Computed values

rhombohedral GeBiSbTe4 (R3m, No. 160) was studied in rev-vdW-DF2, where its cell volume per atom equals 31.9 Å^3/atom.
Within DFT-r2SCAN, cubic tungsten sulfide WS3 (Pm-3m, No. 221) (-2.4% biaxial strain in the (111) plane) is found to have a cell volume per atom of 24.9 Å^3/atom.
Within DFT-r2SCAN, Mg2CdZn2Te5 (Imm2) (+0.75% biaxial strain in the (010) plane) is found to have a cell volume per atom of 32.2 Å^3/atom.
triclinic H2SeO3 (P1, No. 1) was studied in PBEsol+D3(BJ), where its cell volume per atom equals 9.9 Å^3/atom.
Within PET-OMAD-S (machine-learned potential), cubic LiCa2Mg intermetallic (Fm-3m, No. 225) (-0.5% biaxial strain in the (001) plane) is found to have a cell volume per atom of 30.2 Å^3/atom.
monoclinic GeSiN2O (P21, No. 4) (-2% uniaxial strain along [010]) was studied in PET-OMAD-S (machine-learned potential), where its cell volume per atom equals 12.7 Å^3/atom.
Within PET-OMAD-S (machine-learned potential), W2MoSi6 (C222) (+1.5% biaxial strain in the (100) plane) is found to have a cell volume per atom of 13.6 Å^3/atom.
Within PBE+U, Pt3VO4F3 (R3) is found to have a cell volume per atom of 16.7 Å^3/atom.
Within DFT-PBEsol, orthorhombic In5Al2NAs6 (Imm2, No. 44) is found to have a cell volume per atom of 24.4 Å^3/atom.
TaRuCo2 (P4/mmm) was studied in PET-OMat-S (machine-learned potential), where its cell volume per atom equals 13.0 Å^3/atom.
rhombohedral MgGeN2 (R3m, No. 160) (+2% biaxial strain in the (0001) plane) was studied in PET-OMAD-S (machine-learned potential), where its cell volume per atom equals 12.4 Å^3/atom.
tetragonal ordered In0.8Ga0.2As (I-4m2, No. 119) was studied in PET-OMAD-S (machine-learned potential), where its cell volume per atom equals 27.1 Å^3/atom.
Within PBE+U, tetragonal barium chromium oxide Ba3CrO5 (I4/mcm, No. 140) is found to have a cell volume per atom of 17.8 Å^3/atom.
Within DFT-PBEsol, hexagonal ordered PdPtGe0.5Si0.5 (P-6m2, No. 187) is found to have a cell volume per atom of 14.4 Å^3/atom.
TiMoN2F4 (Amm2) was studied in PBE+D3(BJ), where its cell volume per atom equals 15.0 Å^3/atom.
Mg2ZnO3 (C2/m) (+0.75% biaxial strain in the (001) plane) was studied in rigid-ion Morse (force field), where its cell volume per atom equals 9.5 Å^3/atom.
tetragonal ordered BaZr0.5Ti0.5O3 (P4/mmm, No. 123) was studied in DFT-r2SCAN, where its cell volume per atom equals 13.8 Å^3/atom.
Within PET-OMat-S (machine-learned potential), orthorhombic Ga4NP2As (Amm2, No. 38) (at 8 GPa) is found to have a cell volume per atom of 17.5 Å^3/atom.
orthorhombic AlB5N6 (Amm2, No. 38) (at 4 GPa) was studied in rev-vdW-DF2, where its cell volume per atom equals 8.8 Å^3/atom.
Within PET-OMAD-S (machine-learned potential), trigonal indium gallium antimonide In2GaSb3 (P3m1, No. 156) is found to have a cell volume per atom of 32.6 Å^3/atom.
Within r2SCAN+SOC, cubic AgCu2In intermetallic (F-43m, No. 216) (at 2 GPa) is found to have a cell volume per atom of 15.2 Å^3/atom.
Within PET-OMat-S (machine-learned potential), AgInSn2 (P-6m2) (-3% uniaxial strain along [11-20]) is found to have a cell volume per atom of 27.1 Å^3/atom.
monoclinic yttrium lutetium tantalum oxide YLuTa2O8 (P2, No. 3) was studied in DFT-r2SCAN, where its cell volume per atom equals 12.1 Å^3/atom.
Within MACE-MPA-0 (machine-learned potential), tetragonal barium copper cobalt arsenide BaCuCoAs2 (I-4m2, No. 119) is found to have a cell volume per atom of 20.9 Å^3/atom.
Within DFT-r2SCAN, Cs2PtI6 (Fm-3m) is found to have a cell volume per atom of 43.0 Å^3/atom. Experiment gives it a volume of 38.59 Å³/atom (diffraction).
Within rev-vdW-DF2, trigonal AgSb2AlS5 (P3m1, No. 156) is found to have a cell volume per atom of 20.9 Å^3/atom.
tetragonal molybdenum tungsten oxide MoWO5 (I4mm, No. 107) (at 15 GPa) was studied in PET-OMAD-S (machine-learned potential), where its cell volume per atom equals 15.3 Å^3/atom.
RuNi (P4/mmm) was studied in revPBE, where its cell volume per atom equals 12.6 Å^3/atom.
rhombohedral Na2Ba6BiAsO12 (R-3, No. 148) was studied in DFT (LDA), where its cell volume per atom equals 15.9 Å^3/atom.
Within SevenNet-l3i5 (machine-learned potential), tetragonal potassium iron selenide KFe2Se2 (I4/mmm, No. 139) (at 1.5 GPa) (remark: doubtful: it relaxed to a cell whose proportions differ from the given one's by over 8%) is found to have a cell volume per atom of 20.6 Å^3/atom.
trigonal Al3NP2 (P3m1, No. 156) was studied in SCAN, where its cell volume per atom equals 16.8 Å^3/atom.
orthorhombic ordered Ta0.5Nb1.5CN (Pmm2, No. 25) (+1% biaxial strain in the (001) plane) was studied in DFT-r2SCAN, where its cell volume per atom equals 11.3 Å^3/atom.